LDA predicts that the point defect S_{Te} (8-fold site) in Y7Co2Te2 [No. 44] (sublattice concentration 1/6) (remark: doubtful: it includes the strain energy of another functional's geometry) has a substitution energy of -1.1 eV. r2SCAN predicts that the neutral point defect Ge_{Te} (next to 3 Sb) in a sheet of GeSb2Te4 (GST-124) (28-atom supercell, referenced to the pure elements) has an E_form of 1.4 eV. revTPSS predicts that the (11-20) surface of LiBaBi [No. 194] (12.4 Å thick) has a conduction band minimum below the vacuum level of 2.8 eV. HSE06 gives the point defect Mn_{Zn} in zinc-blende ZnTe (sublattice concentration 1/16) a substitution energy of -0.2 eV. r2SCAN predicts that the (110) surface of Pt4NiAg [No. 123] (5.8 Å thick) (remark: doubtful) has an E_vac − EF of 5.3 eV. optPBE-vdW gives Fe3CoRh4As8 [No. 8] (remark: doubtful: it includes the strain energy of another functional's geometry) a ΔH_mix relative to CoRhAs2 (Pmn21) and FeRhAs2 (Pmn21) of -5.538 meV per atom. LDA predicts that the (10-11) surface of Mg2YAs2 [No. 164] (13.1 Å thick) has a density of electronic states g(E) within roughly 0.2 eV on either side of the Fermi level of 0.385 states/eV per atom. r2SCAN+SOC predicts that the (100) surface of LaNb2Al4 [I4/mmm] (3.5 Å film) has an E_vac − EF of 4.4 eV. SevenNet-l3i5+D3(BJ) (machine-learned potential) gives I substituting for Cl (site 1 of 2) in Bi2STeCl2 [P3m1] (1 in 8) a substitution energy of 0.6 eV. HSE06 gives HfGe3O8 [No. 10] a calculated largest energy gap near the Fermi level of 3.435 eV and a calculated HOMO-LUMO energy gap ΔEHL of 3.435 eV. LDA gives Bi2S3 [R-3c] a volume per atom of 27 A^3/atom. When Bi2S3 (Pnma) is measured, the volume is 25.35 Å³/atom (diffraction). PBEsol gives chalcopyrite BeSiP2 a volume per atom of 17 A^3/atom. HSE06 gives pseudolyonsite (copper(II) orthovanadate) (remark: not the ground state; doubtful: it includes the strain energy of another functional's geometry) a formation energy of -1.7 eV atom⁻¹. vdW-DF gives the (10-11) surface of Pt (platinum) [No. 194] (8.6 Å thick) a calculated band gap of 0.0 eV. In the lab, bulk Pt (Fm-3m) shows a band gap of 0 eV (a metal, no gap). HSE06 predicts that the point defect Nb_{Ti} in Tl3TiOF5 [No. 1] (sublattice concentration 1/4) has a calculated largest energy gap near the Fermi level of 3.171 eV, a calculated HOMO-LUMO energy gap ΔEHL of 1.468 eV and a total spin magnetic moment of the cell of 1 Bohr magnetons. HSE06 gives Mg3Ga [No. 221] a density of electronic states g(E) within roughly 0.2 eV on either side of the Fermi level of 0.340 states/eV per atom and a mean carrier speed at the Fermi energy of 11.38 10⁵ m/s. r2SCAN+SOC predicts that ZnNbF6 [No. 148] (remark: doubtful: the average over energy may be far from the value at the Fermi level itself, and can even change the other way) has a density of electronic states g(E) within roughly 0.4 eV on either side of the Fermi level of 0.933 states/eV per atom. HSE06 predicts that Pt2Pd13 [No. 2] has a density of electronic states g(E) within roughly 0.4 eV on either side of the Fermi level of 1.309 states/eV per atom. HSE06 gives the point defect Cd_{Mg} in MgTiGa2 [No. 123] (sublattice concentration 1/8) a density of electronic states g(E) within roughly 0.4 eV on either side of the Fermi level of 0.297 states/eV per atom. r2SCAN predicts that Ag4Cu3 [No. 107] has a volume per atom of 15 A^3/atom. HSE06 predicts that MgZn3O4 [No. 26] has a calculated largest energy gap near the Fermi level of 3.029 eV and a calculated HOMO-LUMO energy gap ΔEHL of 3.029 eV. In experiments on Mg0.25Zn0.75O (alloy, wurtzite, P63mc), the band gap is 3.8 eV (film, 300 K, optical absorption). PBEsol predicts that Gd substituting for Y in Y3Pt2Au3 [P31m] (1 in 9) has a substitution energy of 0.1 eV. PBEsol gives K2LiP [No. 63] an a of 4.796 angstrom, a b-axis lattice constant of 8.304 angstrom, a calculated density of 1.784 g cm⁻³, a mean nearest-neighbor separation of 3.011 angstrom and an average distance from Li to its 3 nearest neighbors of 2.768 angstrom. r2SCAN+SOC predicts that the (100) surface of HfAgGe2 [No. 129] (3.8 Å thick) (remark: doubtful: it includes the strain energy of another functional's geometry) has a specific surface energy of 1.3 J/m². r2SCAN predicts that a (100) film of IrNi3B2 (about 11 Å thick ({111} on the underlying cubic axes)) has a density of electronic states g(E) within roughly 0.2 eV on either side of the Fermi level of 0.485 states/eV per atom. r2SCAN predicts that Lu2Ge2O7 (lutetium digermanate) [No. 12] has a volume per atom of 14 A^3/atom. In the lab, Lu2Ge2O7 (P41212) shows a volume of 12.43 Å³/atom (diffraction). LDA gives the (110) surface of ScTiCu4Al2 [I41/amd] (10.7 Å film) an E_vac − EF of 4.0 eV. PBEsol gives the neutral point defect Va_{Ni} (6-fold site) in CeNi4B [No. 191] (36-atom supercell, referenced to the pure elements) an E_form of 1.4 eV. r2SCAN predicts that the (10-11) surface of Ir3Rh3Pt [No. 148] (11.2 Å thick) has a mean nearest-neighbor separation of 2.635 angstrom, a separation of the film's two opposite outermost atomic planes of 10.51 angstrom and a shortest interatomic contact of 2.566 angstrom. MACE-MPA-0 (machine-learned potential) predicts that Na5Cl4Br [No. 12] has a bulk modulus of 21 GPa. HSE06 gives a nanosheet of ZrSnTe3S a calculated band gap of 0.0 eV. HSE06 gives the (11-20) surface of Hf3TiAs4 [No. 156] (7.4 Å thick) (remark: doubtful: it includes the strain energy of another functional's geometry) a specific surface energy of 1.5 J/m².